I in No. 12 was studied in r2SCAN+D3, where its density equals 4.99 g/cm³, its energy above competing phases equals -2 meV/atom and its states at Fermi level equals 0.09 per eV per atom. As measured, I (orthorhombic, Cmce) has a density of 4.94 g/cm³ (293 K). AlCuK2P2 in No. 84 (compare: mixture) was studied in BEEF-vdW against the same mixture, where its energy in BEEF-vdW above the mixture of its competing phases equals 27 meV per atom. Within r²SCAN, ZnSrB2O5 in No. 5 is found to have a density of 3.97 g/cm³, an energy above competing phases of 23 meV/atom and a cohesive energy of 5.93 eV/atom. CuMn(HF2)2F2 in P21/c was studied in r2SCAN+U, where its density equals 3.31 g/cm³ and its energy above competing phases equals 34 meV/atom. Within GGA-PBE, Co3W2Ta3B in No. 193 is found to have a computed band gap of 0.00 eV. V5Ge3 in No. 140 (spin polarization neglected) was studied in r²SCAN, where its volume equals 13.6 Å³ per atom. As measured, V5Ge3 (P63/mcm) has a volume of 14.23 Å³/atom (diffraction). Within r²SCAN, Be3Lu2Si3C6 in No. 157 is found to have a density of 5.84 g/cm³ and a cohesive energy of 5.92 eV/atom. Within HSE, Mn2CsF6 in No. 74 is found to have a band gap by HSE06 of 1.13 eV.